First-principles data

HSE06 predicts that Ca2InNi2 (space group Immm) has a theoretical band gap E_g of 0.0 eV.

GW (G₀W₀@r²SCAN) predicts that tetragonal AgInTe2 (space group I-42m) (under biaxial strain of -1% in the (110) plane) has a theoretical band gap E_g of 1.8 eV. Measurements on unstrained AgInTe2 (I-42d) find a band gap of 1.03 eV.